Crystal, Symmetry, Case, Functional, Volume [Å³ per atom], lab value
PbCsBr2Cl, Cmc2_1, -, DFT-PBEsol, 35.6, -
InLuS2, R3m, -, PET-OMAD-S (machine-learned potential), 23.1, -
Ga2Se2Te, I41md, -3% biaxial strain in the (110) plane, DFT-PBEsol, 27.3, unstrained Ga2Se2Te (I41md): volume = 28.26 Å³/atom (diffraction)
Al6PAs4Sb, P3m1, -, PET-OMat-S (machine-learned potential), 24.1, -